Simulation summary

Formula	Space group	Case	Theory	Calculated band gap [eV]	experiment
NaAgO2(100)	C2/m	11.2 Å film	PBEsol	0.66	-
Sr2Pd4As2SbP	P4mm	-	PBEsol	0.00	-
theta-Al2O3(100)	-	11.4 Å film	HSE06@PBE	6.34	bulk Al2O3 (θ, C2/m): band gap 7.4 eV
NbS2	P6_3/mmc	-	PBEsol	0.00	band gap 0 eV (a metal, no gap)
delta-TiH2(110)	-	7.8 Å film	PBEsol	0.00	bulk TiH2 (Fm-3m): band gap 0 eV (metallic, no gap)
ordered In0.5Al0.5Te	P-6m2	-	r²SCAN+rVV10	0.70	-
V3S4(0001)	P6_3/m	6.4 Å film	r2SCAN	0.00	-
β-TeO2	Pbca	-	HSE06@PBE	3.13	optical gap 3.7 eV (optical absorption)
VMoO5	P4/n	-	HSE06	2.43	optical gap 0.9 eV (direct allowed extrapolation, lower of two edges, photoacoustic spectroscopy)
ordered Cs0.5Rb0.5O(100)	Imm2	10.5 Å film	PBE+D4	0.84	-
ordered SnS0.5Te0.5(010)	Cm	4.3 Å film	PBE	1.14	-
KNaSe	F-43m	-	PBE+D3(BJ)	2.20	-